Computed values

PET-OMat-S (machine-learned potential) predicts that monoclinic ordered TiTa0.5Nb0.5Co2Al2 (Cm) ((001) biaxial strain, ε = +1.5%) has an energy relative to the unstrained cell of 4.642 meV/atom and a mean in-plane stress, positive in tension of 3.517 GPa.

PBEsol+DMFT gives rhombohedral ScNi2TaO6 (R3) a calculated band gap of 3.6 eV.

HSE06+D3 predicts that C6H3I3 (C2/c) has a mean electron effective mass of 0.82 m_e.

HSE06 hybrid DFT predicts that tetragonal Zn2VSe4 (I-4) ((001) biaxial strain, ε = -1.2%) has a largest spin moment on one atom of 1.204 μB.

OFR2 gives orthorhombic Cr2O (Pbcn) a volume of 10 Å³/atom.

optB88-vdW predicts that rhombohedral ordered TiSe1.5Te0.5 (R3m) (remark: doubtful: it includes the strain energy of another functional's geometry) has a formation energy of -0.9 eV/atom.

HSE06 hybrid DFT predicts that rhombohedral Ca2OsBiO6 (R-3) ((0001) biaxial strain, ε = -1%) has a net magnetic moment of 0.3 μB/atom.

GGA-PBEsol gives M'-yttrium tantalate a volume of 12 Å³/atom. Experiment gives it a volume of 12.21 Å³/atom (diffraction).

r²SCAN+rVV10 predicts that Sc2PtGa (P4/mmm) has a formation energy of -1.0 eV/atom.

r2SCAN meta-GGA gives a 2D form of zirconium silicon telluride (+3% uniaxial strain along the shortest lattice vector, other dimensions fixed) a mean distance to the nearest neighbour of 2.806 Å, a height between the outermost atoms of 6.991 Å, a shortest distance from Si to its first shell of neighbours of 2.635 Å and a longest distance from Si to its first shell of neighbours of 2.840 Å.

HSE06 hybrid DFT gives orthorhombic MnAu2Al (Pmmm) a calculated band gap of 0.0 eV.

MACE-MPA-0 (machine-learned potential) predicts that monoclinic AgCdGaTe2Se (Cc) ((100) biaxial strain, ε = +3%) has an energy relative to the unstrained cell of 12.06 meV/atom and a mean in-plane stress, positive in tension of 2.000 GPa.